Q: What does r²SCAN give for HfNbTi2O8 [#47] ((001) biaxial strain, ε = +2%)?
A: The average DOS within approximately ±0.4 eV of the Fermi level is 0.429 states/eV per atom, the elastic strain energy is 14.98 meV/atom and the mean biaxial stress (tension positive) is 10.53 GPa.

Task: estimate the rev-vdW-DF2 result for WSnS4 [#74].
Answer: average DOS within approximately ±0.4 eV of the Fermi level 0.395 states/eV per atom

Task: estimate the GGA-PBE result for Cd6SSe5 [#10] (remark: doubtful).
Answer: average DOS within approximately ±0.4 eV of the Fermi level 0.153 states/eV per atom

Task: estimate the PBE+D3(BJ) result for WSnS3Te [#187].
Answer: average DOS within approximately ±0.4 eV of the Fermi level 0.212 states/eV per atom

Q: What does GGA-PBE give for SbBN2 [#189]?
A: The average DOS within approximately ±0.4 eV of the Fermi level is 0.363 states/eV per atom.

Q: What does LDA (VWN) give for bcc Mo?
A: The average DOS within approximately ±0.4 eV of the Fermi level is 0.665 states/eV per atom.

Q: What does r²SCAN give for In6Sb5N [#157] ((0001) biaxial strain, ε = -1.2%)?
A: The average DOS within approximately ±0.4 eV of the Fermi level is 0.071 states/eV per atom, the elastic strain energy is 3.292 meV/atom and the mean biaxial stress (tension positive) is -1.376 GPa.

Q: What does GGA-PBEsol give for WHfO4 [#113]?
A: The average DOS within approximately ±0.4 eV of the Fermi level is 0.367 states/eV per atom.

Task: estimate the GGA-PBEsol result for WS3 [P6/mmm].
Answer: average DOS within approximately ±0.4 eV of the Fermi level 0.518 states/eV per atom, Hill-averaged shear modulus GH 41.60 GPa, aggregate Young's modulus Y (VRH) 106.0 GPa, single-crystal elastic constant C11 163.3 GPa, single-crystal elastic constant C12 38.33 GPa and single-crystal elastic constant C13 22.10 GPa

Q: What does revPBE give for Co8Ge5Si3 [#146] (pressure: 3 GPa)?
A: The average DOS within approximately ±0.4 eV of the Fermi level is 0.444 states/eV per atom.

Task: estimate the GGA-PBE result for Ni9Sn2Sb [I4/mmm] (+3% uniaxial strain along [100], other dimensions held) (remark: doubtful: the average over energy may be far from the value at the Fermi level itself, and can even change the other way).
Answer: average DOS within approximately ±0.4 eV of the Fermi level 0.910 states/eV per atom

Q: What does r2SCAN+rVV10 give for TaWS2Se2 [#156] ((0001) biaxial strain, ε = +1%)?
A: The average DOS within approximately ±0.4 eV of the Fermi level is 0.325 states/eV per atom.

Task: estimate the GGA-PBE result for TiTaSi2 [#25] (pressure: 2.5 GPa).
Answer: average DOS within approximately ±0.4 eV of the Fermi level 0.531 states/eV per atom

Task: estimate the GGA-PBEsol result for Mo6TlTe8 [#148].
Answer: average DOS within approximately ±0.4 eV of the Fermi level 0.405 states/eV per atom

Task: estimate the GGA-PBEsol result for Ga4Al2N3P3 [Cm] (-4.5% biaxial strain in the (100) plane, other dimensions held).
Answer: average DOS within approximately ±0.4 eV of the Fermi level 0.034 states/eV per atom, elastic strain energy 56.42 meV/atom and mean biaxial stress (tension positive) -14.36 GPa

Task: estimate the GGA-PBE result for CrPdOSe [#6].
Answer: average DOS within approximately ±0.4 eV of the Fermi level 0.598 states/eV per atom and maximum spin magnetic moment on a single atom 1.928 μ_B

Q: What does GGA-PBE give for TiWSn4 [#43] ((001) biaxial strain, ε = +3%)?
A: The average DOS within approximately ±0.4 eV of the Fermi level is 0.634 states/eV per atom, the elastic strain energy is 21.93 meV/atom and the mean biaxial stress (tension positive) is 4.962 GPa.

Task: estimate the r²SCAN result for NbPCl [#187] (pressure: 3 GPa).
Answer: average DOS within approximately ±0.4 eV of the Fermi level 0.574 states/eV per atom

Task: estimate the GGA-PBEsol result for beta-Co (FM state).
Answer: average DOS within approximately ±0.4 eV of the Fermi level 1.148 states/eV per atom, spin polarisation near the Fermi level -60.70 % and maximum spin magnetic moment on a single atom 1.612 μ_B
When Co (cubic close-packed (fcc), nanocrystalline, Fm-3m) is measured, the ordered moment is 1.8 μB (film, 21.6 nm, for Co, 300 K, SQUID magnetometry).

Task: estimate the LDA result for kagome LuMn6Sn6 ((0001) biaxial strain, ε = +2%).
Answer: average DOS within approximately ±0.4 eV of the Fermi level 0.645 states/eV per atom, spin polarisation near the Fermi level -5.48 %, maximum spin magnetic moment on a single atom 2.054 μ_B, elastic strain energy 12.11 meV/atom and mean biaxial stress (tension positive) 5.789 GPa
In the lab, unstrained LuMn6Sn6 (P6/mmm) shows an ordered moment of 2.15 μB (for Mn, 2 K, neutron diffraction).

Task: estimate the GGA-PBE result for NbWCr2N2 [#99].
Answer: average DOS within approximately ±0.4 eV of the Fermi level 0.456 states/eV per atom and ΔE relative to the P4/nmm ordered structure (50% unlike pairs) -1.161 meV/atom

Task: estimate the SCAN result for Ti3VSi8 [#38] ((001) biaxial strain, ε = -0.8%).
Answer: average DOS within approximately ±0.4 eV of the Fermi level 0.332 states/eV per atom

Q: What does MS2 give for VO2 [I4/mmm]?
A: The average DOS within approximately ±0.4 eV of the Fermi level is 0.223 states/eV per atom, the spin polarisation near the Fermi level is 98.49 % and the maximum spin magnetic moment on a single atom is 1.125 μ_B.

Q: What does GFN1-xTB (tight binding) give for Mo3ReS8 [#187] (remark: doubtful: it relaxed to a cell whose proportions differ from the given one's by over 8%)?
A: The average DOS within approximately ±0.4 eV of the Fermi level is 0.198 states/eV per atom, the Hill-averaged shear modulus GH is 18.80 GPa, the aggregate Young's modulus Y (VRH) is 50.49 GPa, the single-crystal elastic constant C11 is 134.6 GPa, the single-crystal elastic constant C12 is 60.76 GPa and the single-crystal elastic constant C13 is 11.86 GPa.